CuInSe2 in Pbam by r2SCAN+rVV10 -> elastic shear modulus 16 GPa, modulus of elasticity in tension 42 GPa; vs expt.: CuInSe2 (I-42d): shear modulus = 21.81 GPa (polycrystal, 295 K, from pulse-echo speeds of sound); CuInSe2 (chalcopyrite, I-42d): Young's modulus = 68.8 GPa (ultrasound)
Cs$_{3}$Co$_{2}$NbN$_{4}$ in P-1, #2 by r2SCAN -> elastic shear modulus 14 GPa, modulus of elasticity in tension 39 GPa
CaIn2S4 in Cccm by r2SCAN+rVV10 -> elastic shear modulus 22 GPa, modulus of elasticity in tension 57 GPa
Ta$_{2}$CuAl$_{3}$ in P6$_{3}$/mmc, #194 by r2SCAN -> elastic shear modulus 131 GPa, modulus of elasticity in tension 315 GPa
NiP (nickel monophosphide) in Pbca, #61 by r2SCAN -> elastic shear modulus 79 GPa, modulus of elasticity in tension 204 GPa
In2SiO5 in P21/c by r2SCAN -> elastic shear modulus 66 GPa, modulus of elasticity in tension 176 GPa
Mo$_{5}$ReSbTe$_{7}$ in P1, #1 by r2SCAN -> elastic shear modulus 19 GPa, modulus of elasticity in tension 48 GPa
Hf$_{6}$Ta$_{3}$Sn$_{4}$C$_{6}$ in P-3m1, #164 by PBEsol -> elastic shear modulus 92 GPa, modulus of elasticity in tension 231 GPa
BiInSn$_{6}$Te$_{8}$ in P4$_{2}$/mmc, #131 by r2SCAN -> elastic shear modulus 27 GPa, modulus of elasticity in tension 67 GPa
CrSb$_{2}$O$_{6}$(SO$_{4}$)$_{2}$ in R-3, #148 by r2SCAN -> elastic shear modulus 38 GPa, modulus of elasticity in tension 80 GPa
Mn4BSb2 in I4/mcm by r2SCAN -> elastic shear modulus 42 GPa, modulus of elasticity in tension 99 GPa
HfTe in P-6m2 by r2SCAN -> elastic shear modulus 61 GPa, modulus of elasticity in tension 154 GPa
Cu$_{4}$Zr$_{6}$N$_{6}$Se$_{5}$ in R-3m, #166 by r2SCAN -> elastic shear modulus 60 GPa, modulus of elasticity in tension 159 GPa
Nb$_{3}$Bi in P4/nmm, #129 by r2SCAN -> elastic shear modulus 23 GPa, modulus of elasticity in tension 62 GPa
LaAlGe$_{3}$O$_{9}$ in R-3, #148 by r2SCAN -> elastic shear modulus 52 GPa, modulus of elasticity in tension 141 GPa
BaSn$_{30}$MoSe$_{32}$ in P1, #1 by r2SCAN+rVV10 -> elastic shear modulus 19 GPa, modulus of elasticity in tension 46 GPa
ScTaBC in Cmcm, #63 by r2SCAN -> elastic shear modulus 144 GPa, modulus of elasticity in tension 352 GPa
Cs$_{3}$MoO$_{5}$ in Ibam, #72 by r2SCAN+U -> elastic shear modulus 13 GPa, modulus of elasticity in tension 33 GPa
CrTi$_{2}$N$_{3}$ in P4/nmm, #129 by r2SCAN -> elastic shear modulus 193 GPa, modulus of elasticity in tension 472 GPa
MnTaN$_{2}$ in Cmcm, #63 by r2SCAN -> elastic shear modulus 139 GPa, modulus of elasticity in tension 345 GPa
Mg$_{24}$Zn$_{7}$RuO$_{32}$ in Pm-3m, #221 by r2SCAN -> elastic shear modulus 118 GPa, modulus of elasticity in tension 288 GPa
Ni$_{24}$OsSi$_{7}$ in Pm-3m, #221 by PBEsol -> elastic shear modulus 114 GPa, modulus of elasticity in tension 296 GPa
CsLiMg$_{2}$O$_{3}$ in Ama2, #40 by r2SCAN -> elastic shear modulus 38 GPa, modulus of elasticity in tension 97 GPa
NaCaAu$_{2}$As$_{2}$ in P-3m1, #164 by r2SCAN -> elastic shear modulus 21 GPa, modulus of elasticity in tension 56 GPa
FeRh$_{3}$ in Pm-3m, #221 by r2SCAN -> elastic shear modulus 124 GPa, modulus of elasticity in tension 318 GPa
AlOF (aluminum oxyfluoride) in Pnma, #62 by r2SCAN -> elastic shear modulus 65 GPa, modulus of elasticity in tension 160 GPa
ScTi4N4 in P2/c by r2SCAN -> elastic shear modulus 142 GPa, modulus of elasticity in tension 350 GPa
MnTi$_{3}$O$_{8}$ in C2/m, #12 by r2SCAN+U -> elastic shear modulus 45 GPa, modulus of elasticity in tension 121 GPa
KBa$_{3}$Sr$_{4}$Ir$_{4}$Ta$_{4}$O$_{24}$ in P-3m1, #164 by r2SCAN -> elastic shear modulus 62 GPa, modulus of elasticity in tension 166 GPa
Ag$_{4}$ZrSnS$_{6}$ in P3, #143 by r2SCAN -> elastic shear modulus 19 GPa, modulus of elasticity in tension 52 GPa
Rb$_{3}$YTeO$_{6}$ in R-3c, #167 by PBEsol -> elastic shear modulus 26 GPa, modulus of elasticity in tension 67 GPa
Li$_{2}$SrC$_{3}$ in I4/mmm, #139 by r2SCAN -> elastic shear modulus 34.7 GPa, modulus of elasticity in tension 89.7 GPa